Simulation summary

| crystal | symmetry | system | functional | remark | top zone-centre optical mode [cm⁻¹] | expt. |
|---|---|---|---|---|---|---|
| C1 Ge3 | #187 | - | PET-MAD-S 1.6 (machine-learned potential) | without LO-TO splitting | 800 | - |
| Si2 Sn1 | #119 | under 4 GPa | PBEsol | without LO-TO splitting | 464 | - |
| beta-ZnMoO4 | - | -1.5% uniaxial strain parallel to [001] | r2SCAN | without LO-TO splitting | 880 | unstrained ZnMoO4 (P2/c): highest zone-centre phonon = 878 cm⁻¹ (powder, FT-Raman) |
| K2 Se4 Ta1 Tl1 | #121 | - | MACE-MPA-0 (machine-learned potential) | without LO-TO splitting | 264 | - |
| wurtzite CdTe | P63mc | +1.5% shear strain between [11-20] and [1-100] | LDA | without LO-TO splitting | 159 | unstrained CdTe (F-43m): highest zone-centre phonon = 141 cm⁻¹ (Raman scattering) |
| Fe1 Ni2 Te4 | #12 | under 7.5 GPa | r2SCAN | without LO-TO splitting | 240 | - |
| Cs1 Rb1 S1 | #129 | - | SevenNet-0+D3(BJ) (machine-learned potential) | without LO-TO splitting | 182 | - |
| Ag2ZnSiSSe3 | Cm | - | r2SCAN | without LO-TO splitting | 466 | - |
| Hf1 Mo1 Pt1 Ti1 | #99 | - | r2SCAN | without LO-TO splitting | 281 | - |
| Al3 As4 In3 P2 | #156 | - | HSE06 | without LO-TO splitting | 440 | - |
| Ag2 Hg1 S3 Se1 Sn1 | #8 | +2% uniaxial strain parallel to [010] | PBEsol | without LO-TO splitting | 318 | - |
| Ga1 Zn2 Zr1 | #139 | in the unit cell of ZrGaAl2 | PET-OMAD-S (machine-learned potential) | without LO-TO splitting | 237 | - |
| MgYScPt2 | I-4m2 | - | r2SCAN | without LO-TO splitting | 345 | - |
| AgTi2As3 | P-4m2 | - | PET-OMat-S (machine-learned potential) | without LO-TO splitting | 235 | - |
| Co1 V5 | #123 | - | PET-OMat-S (machine-learned potential) | without LO-TO splitting | 291 | - |
| C1 Ru3 Ti1 | #221 | in the unit cell of ZrRu3C | HSE06 | without LO-TO splitting | 510 | - |